Simulation summary

Compound  Symmetry  Case  measured  Theory  Remark  Result
PX-phase PbTiO₃  -  15 GPa  -  DFT-r2SCAN  -  average electron effective mass 1.03 m0
cesium yttrium manganese chloride CsYMnCl₆  P3̄1c  -  -  DFT-PBEsol  -  average volume per atom 32.9 Å³/atom
potassium barium iridium oxide K₂BaIrO₄  I4̄m2  -2% equibiaxial strain in (001)  -  DFT-r2SCAN  -  average volume per atom 17.1 Å³/atom
Cd-Hf-Pd compound CdHfPd₂  Fm3̄m  -  -  DFT-r2SCAN  -  DOS near EF (about ±0.2 eV) 0.522 states/eV per atom; mean Fermi speed 6.148 10⁵ m/s; G_VRH 40.40 GPa; polycrystalline Young's modulus (Hill) 111.5 GPa; elastic modulus C11 178.2 GPa; elastic modulus C12 142.3 GPa
gallium bismuth telluride Ga₂Bi₂Te₅  P3̄m1  -  -  r2SCAN+rVV10  -  DOS near EF (about ±0.2 eV) 0.333 states/eV per atom
Nb-Fe-Pt compound Nb₂Fe₃Pt₃  Pmmm  -  -  BLYP  -  net spin moment 0.46 μB per atom
CdI2-type SiS₂  -  8 GPa  SiS2 (I-42d) at ambient pressure: volume = 21.34 Å³/atom (diffraction)  HSE06+D3  -  average volume per atom 15.6 Å³/atom
cesium manganese bromide CsMnBr₃  P6₃/mmc  -1% equibiaxial strain in (0001)  -  HISS  not the ground state  theoretical VBM–CBM gap 4.37 eV
Cu2ZnSnSe4  I-42m  +4.5% shear strain between [110] and [001]  -  DFT-r2SCAN  -  ΔE vs. the undeformed cell 5.385 meV/atom; shear stress τ 1.653 GPa
SnGe₃O₈  C2/m  [100] axis strained uniaxially by +2%  -  DFT-r2SCAN  -  largest Ge–ligand distance in the first coordination shell 1.968 Å; average transverse strain -0.649 %
ScSbSe₃  P2₁/m  -0.8% equibiaxial strain in (001)  -  LAK  -  directional harmonic mean hole mass ⟨1/mh*⟩⁻¹ 0.636 m0
Cd₂Zn₂SeTe₃  Pmm2  -  -  DFT-r2SCAN  -  average electron effective mass 0.10 m0
titanium ruthenium antimonide Ti₃Ru₄Sb  R3̄m  -  -  DFT-r2SCAN  -  formation energy -0.69 eV atom⁻¹
Ti-Pd compound Ti₃Pd₅  P4/mmm  15 GPa  -  HSE12s+SOC  -  theoretical VBM–CBM gap 0.00 eV
copper iridium chloride CuIrCl₆  C2/m  -  -  r2SCAN+D3(BJ)  -  DOS near EF (about ±0.2 eV) 1.051 states/eV per atom
YMn2Co2  I4/mmm  +1% biaxial strain in the (110) plane  -  DFT-r2SCAN  doubtful  net spin moment 0.00 μB per atom
MAX-phase Ti₂GaN  -  [11̄00] axis strained uniaxially by -0.8%  -  PET-MAD-S 1.6 (machine-learned potential)  -  ΔE vs. the undeformed cell 0.634 meV/atom; uniaxial tensile stress (negative in compression) -1.935 GPa
strontium manganese oxide Sr₂MnO₃  C2/c  -2% equibiaxial strain in (001)  -  DFT-r2SCAN  not the ground state  average volume per atom 15.3 Å³/atom
urea phase IV (CH₄N₂O)  -  -  -  HISS  -  theoretical smallest direct gap 7.818 eV; directional harmonic mean hole mass ⟨1/mh*⟩⁻¹ 2.817 m0
C4H2N2O4  P21/c  at 3 GPa  -  r2SCAN+D3(BJ)  -  largest C–ligand distance in the first coordination shell 1.524 Å; volumetric strain -8.900 %
Sb  Pm-3m  -  volume = 31.55 Å³/atom (diffraction)  MACE-MPA-0 (machine-learned potential)  -  average volume per atom 30.0 Å³/atom
Mg-Pd-Cd compound MgPd₅Cd₂  I4/mmm  -  -  DFT-HSE06  -  bulk elastic modulus 125 GPa
Fe-Co-Ni compound Fe₄CoNi₃  P4mm  +3% equibiaxial strain in (100)  -  LAK  -  DOS near EF (about ±0.2 eV) 0.687 states/eV per atom; spin polarization ratio near the Fermi energy -66.16 %; maximum site-projected spin moment 2.941 Bohr magnetons
Sr2ZrTaO6  Fm-3m  -1% uniaxial strain along [110]  -  OFR2  -  DOS near EF (about ±0.2 eV) 0.196 states/eV per atom
Pd2Ge3Si  Aem2  -  -  DFT-r2SCAN  -  formation energy -0.14 eV atom⁻¹
Cu2GaAlS4  I-4  -3% uniaxial strain along [110]  -  DFT-r2SCAN  -  directional harmonic mean hole mass ⟨1/mh*⟩⁻¹ 0.676 m0; ΔE vs. the undeformed cell 5.693 meV/atom; uniaxial tensile stress (negative in compression) -3.230 GPa
SnPt₂S₂Se₄  P3m1  -  -  HSE06+D3(BJ)  -  average volume per atom 20.1 Å³/atom
scandium hafnium gold silicide ScHfAu₄Si₂  Amm2  -1.6% equibiaxial strain in (001)  -  HSE12s+SOC  -  DOS near EF (about ±0.2 eV) 0.214 states/eV per atom
Mn-Fe compound MnFe  P6̄m2  P6̄m2 ordering, 56% unlike pairs  -  DFT-HSE06  doubtful: it includes the strain energy of another functional's geometry  energy per atom referenced to the P3̄m1 atomic arrangement 26.99 meV/atom
Ni-Al compound Ni₃Al  Cmmm  -  Ni3Al (Pm-3m): bulk modulus = 174 GPa  BEEF-vdW  -  bulk elastic modulus 171 GPa
Cr-Ru compound CrRu₈  I4/mmm  -  -  MACE-MPA-0 (machine-learned potential)  -  bulk elastic modulus 306 GPa
UGe2  Cmmm  -  -  DFT (LDA)  -  average volume per atom 18.7 Å³/atom